Calculated properties

Calculations on SnGe [P3m1, No. 156] (under biaxial strain of +2% in the (0001) plane) with DFT (PBEsol) yield a calculated band-gap energy of 0.00 eV.
With DFT (PBE), we obtain for Ca2InN [Cmcm] a calculated band-gap energy of 0.00 eV. When Ca2InN (Cmcm) is measured, the band gap is 0 eV (a metal, no gap).
Calculations on AuAg₂PdIn [R3m, No. 160] (under biaxial strain of -2.4% in the (0001) plane) with r²SCAN+rVV10 yield a calculated band-gap energy of 0.00 eV.
Calculations on Sc3In2N5 [Immm] (at 10 GPa) with DFT (PBEsol) yield a calculated band-gap energy of 0.91 eV.
Calculations on TiSiO₄ [Cmmm, No. 65] with WC yield a calculated band-gap energy of 1.09 eV.
With PW91, we obtain for CsCl-type LiAu (under biaxial strain of +1% in the (111) plane) a calculated band-gap energy of 0.00 eV.
Calculations on ScCuS2 [P3m1] with PBE+U yield a calculated band-gap energy of 1.28 eV. Measurements on ScCuS2 (P3m1) find a band gap of 2.05 eV (powder, diffuse reflection spectroscopy).
With DFT (PBEsol), we obtain for PbSn [I4̄m2, No. 119] a calculated band-gap energy of 0.00 eV.
Calculations on InAlSb₂ [P3m1, No. 156] (ε_biax = +2.4% in the (0001) plane, all other strains zero) with HSE06 hybrid DFT yield a calculated band-gap energy of 0.49 eV.
With MS2, we obtain for L12 CoNi₃ a calculated band-gap energy of 0.00 eV.
With PBE0@PBE, we obtain for RbLiTa2O6 [R32] (at 20 GPa) a calculated band-gap energy of 5.07 eV.
Calculations on Au₃CuSn₄ [P2/m, No. 10] (under uniaxial strain of -1.5% in the [001] direction) with DFT (PBEsol) yield a calculated band-gap energy of 0.00 eV.
With HSE06 hybrid DFT, we obtain for Sn3HfO8 [Cmmm] (on the lattice of Sn3GeO8) a calculated band-gap energy of 3.98 eV.
With revPBE, we obtain for TaVSe₅ [I4mm, No. 107] a calculated band-gap energy of 0.00 eV.
Calculations on Pb3HgS3Se [Pm] with HSE06 hybrid DFT yield a calculated band-gap energy of 0.81 eV.
With GW (G₀W₀@PBEsol), we obtain for tetragonal perovskite PbTiO₃ (under uniaxial strain of +3% in the [100] direction) a calculated band-gap energy of 3.81 eV.
With DFT (PBEsol), we obtain for NaH [Fm3̄m, No. 225] a calculated band-gap energy of 3.61 eV.
With AM05, we obtain for Ni₄GeSi [Pmn2₁, No. 31] a calculated band-gap energy of 0.00 eV.
With PBE0@PBE, we obtain for a freestanding sheet of Pb₃SO₆ a calculated band-gap energy of 4.44 eV.
With DFT (PBE), we obtain for MnFe₂Pt₂Pd₇ [Pmm2, No. 25] (in the MnFe₂Pt₂Ni₇ lattice) a calculated band-gap energy of 0.00 eV.
With DFT (PBE), we obtain for HfTiW₂Si₄ [Pmm2, No. 25] a calculated band-gap energy of 0.00 eV.
With DFT-LDA, we obtain for α-SnSe [Pnma, No. 62] a calculated band-gap energy of 0.37 eV. Measurements on it find a band gap of 0.88 eV (B29).
With DFT (PBEsol), we obtain for MgZn2S2Se [P3m1] a calculated band-gap energy of 1.73 eV.
With DFT-LDA, we obtain for BaTe₃ [P4̄2₁m, No. 113] a calculated band-gap energy of 0.68 eV.
Calculations on Ta₂Se₅ [Cmmm, No. 65] with r2SCAN meta-GGA yield a calculated band-gap energy of 0.00 eV.
With GLLB-SC, we obtain for WMoO₆ [Pm, No. 6] (under uniaxial strain of -2.4% in the [010] direction) a calculated band-gap energy of 3.20 eV.
Calculations on Sn₃Ge₄Si₅ [P3m1, No. 156] (ε_biax = -1.5% in the (0001) plane, all other strains zero) with HSE06 hybrid DFT yield a calculated band-gap energy of 0.00 eV.
With HSEsol, we obtain for Pb₂ZrTiO₆ [I4mm, No. 107] (under biaxial strain of -1% in the (100) plane) a calculated band-gap energy of 3.66 eV.
Calculations on TaW₃Si₃Ge [Pmm2, No. 25] with DFT (PBEsol) yield a calculated band-gap energy of 0.00 eV.
With GW (G₀W₀@PBE), we obtain for AlBN2 [P-6m2] a calculated band-gap energy of 3.75 eV.
Calculations on paraelectric LiNbO3 [R-3c] with PW91 yield a calculated band-gap energy of 2.36 eV. In experiments on LiNbO3 (R3c), the band gap is 4.19 eV (ultraviolet reflectivity).
With HSE06@PBE, we obtain for Sn₂SSe [Amm2, No. 38] a calculated band-gap energy of 0.86 eV.